| Formula | Space group | System | Functional | Volume [Å³ per atom] | experiment |
|---|---|---|---|---|---|
| MoS$_{4}$Ta | P$\bar{6}$m2, no. 187 | - | PBE+D3(BJ) | 18 | - |
| Ga$_{4}$InN$_{6}$Sc | P3m1, no. 156 | - | PBEsol | 12 | - |
| O$_{6}$RbRu$_{2}$Sb | P4/mmm, no. 123 | - | SevenNet-l3i5 (machine-learned potential) | 13 | - |
| TaTe$_{4}$ | P4/mcc, no. 124 | - | PBE | 30 | TaTe4 (P4cc): volume 28.89 Å³/atom (diffraction) |
| Hf$_{6}$N$_{8}$TaZr | Fmm2, no. 42 | +2% isotropic strain within the (100) plane | MACE-MPA-0 (machine-learned potential) | 12 | - |
| CdHg$_{3}$Se$_{4}$ | P$\bar{4}$3m, no. 215 | - | r²SCAN | 30 | - |
| Cd$_{2}$S$_{3}$Zn | Imm2, no. 44 | under an applied pressure of 1.5 GPa | PBE | 23 | - |
| Br$_{6}$Cs$_{2}$HfV | P$\bar{3}$m1, no. 164 | - | PBEsol | 30 | - |
| Li2TaNbO6 | R-3 | +2% biaxial strain in the (10-10) plane | MACE-MPA-0 (machine-learned potential) | 11 | - |
| SSeZn$_{2}$ | R3m, no. 160 | - | Stillinger-Weber (force field) | 21 | - |
| CdO$_{6}$Sr$_{2}$W | Imm2, no. 44 | - | PBEsol | 14 | - |
| As | Pm-3m | - | r²SCAN | 20 | As (R-3m): volume 21.53 Å³/atom (diffraction) |